Calculated properties

DFT (LDA) run on trigonal Al₃B₃Sb₄As₂ in P3m1, trigonal finished: average DOS within approximately ±0.4 eV of the Fermi level = 0.102 states/eV per atom
DFT (r2SCAN) run on trigonal TaHf₇N₄ in P3m1, trigonal, biaxially strained by -0.8% in the (0001) plane finished: volume per atom = 15.0 Å^3/atom
DFT (r2SCAN) run on Pu4SeS3 in Pm-3m, +0.8% biaxial strain in the (001) plane finished: average DOS within approximately ±0.2 eV of the Fermi level = 1.736 states/eV per atom, electron spin polarization in an energy window around E_F = 83.78 %, largest local spin magnetic moment μ_spin = 5.461 μ_B, E_strain = -49.93 meV per atom, mean in-plane stress (negative in compression) = 0.867 GPa
DFT (r2SCAN) run on tetragonal SrFeHgGa₂ in P4/mmm, tetragonal (remark: not the ground state; doubtful) finished: heat of formation = -0.16 eV/atom
DFT (LDA) run on tetragonal Re₄Fe₂PtNi₃ in P4mm, tetragonal finished: magnetization M = 0.40 μ_B/atom
hybrid DFT (HSE06) run on trigonal Ru₃RhCo₆ in P3m1, trigonal, under uniaxial strain of +4.5% in the [11̄00] direction finished: calculated band gap = 0.00 eV
DFT (LDA) run on tetragonal Ni₉Al₂Si in P4/mmm, tetragonal finished: average DOS within approximately ±0.4 eV of the Fermi level = 0.972 states/eV per atom
DFT-PBEsol run on monoclinic Co₄NiPt₄Cu in Cm, monoclinic finished: shortest bond length from Ni to its first coordination sphere = 2.527 Å, distance from nickel to the furthest atom in its first coordination sphere = 2.776 Å
DFT (r2SCAN) run on monoclinic Ru₄NiAl₅ in C2/m, monoclinic, +3% uniaxial deformation along [010], cell otherwise fixed finished: average DOS within approximately ±0.2 eV of the Fermi level = 0.446 states/eV per atom, E_strain = 13.01 meV per atom, σ_uniaxial (tensile > 0) = 10.35 GPa
PBEsol+DMFT run on trigonal Ni₂PtAl₃ in P3m1, trigonal finished: maximum dynamically screened moment of a d shell in the paramagnetic state = 0.090 μ_B, max. d-shell μ_inst = 0.980 μ_B, ratio of the quasiparticle effective mass to the band mass = 1.208
DFT (r2SCAN) run on trigonal CaCdZn₂O₄ in P3m1, trigonal finished: harmonic average of the effective mass of holes over crystal directions = 1.673 m₀
vdW-DF-C09 run on trigonal indium(III) telluride in P3m1, trigonal finished: volume per atom = 36.5 Å^3/atom [experiment: In2Te3 (F-43m): volume 35.18 Å³/atom (diffraction)]